Calculated properties

Ag2CaH2Cl2 (P4/mmm) by PBE+D3(BJ) -> computed Eg 0.00 eV
GaAlSb2 (R3m) by DFT-PBEsol -> computed Eg^dir 0.338 eV
SnSi5 (Imm2) by PBE0@PBE -> computed Eg 1.42 eV
TiO2(B) (C2/m), -0.8% biaxial strain in the (001) plane by DFT-PBE -> computed Eg^dir 3.000 eV [expt.: unstrained TiO2 (anatase, I41/amd): smallest direct gap 3.98 eV (experiment quoted from earlier work)]
SiGe3 (Cm) by DFT-PBEsol -> formation energy per atom 0.01 eV atom⁻¹
Ta2CoAl (Pmmm) by DFT-PBEsol -> density of electronic states g(E) within roughly 0.2 eV on either side of the Fermi level 0.859 states/eV per atom
Na2TaNbO6 (R3), under biaxial strain of -1% in the (0001) plane by DFT (r2SCAN) -> computed Eg^dir 3.337 eV
CoNiCu (Cm) by MACE-MPA-0 (machine-learned potential) -> formation energy per atom 0.06 eV atom⁻¹
Pd2CoF6 (P42/mnm) by DFT (r2SCAN) -> magnetic moment per atom 0.11 Bohr magnetons per atom
wurtzite AlSb (P63mc), -1.5% uniaxial strain along [0001] by r²SCAN+D3(BJ) -> computed Eg 1.34 eV [expt.: unstrained AlSb (sphalerite, F-43m): band gap 1.6 eV (298 K)]
ScGe2SbTe5 (P3m1) by DFT (LDA) -> computed Eg^dir 0.308 eV
Ge5SnN8 (I-4) by rev-vdW-DF2 -> computed Eg^dir 1.153 eV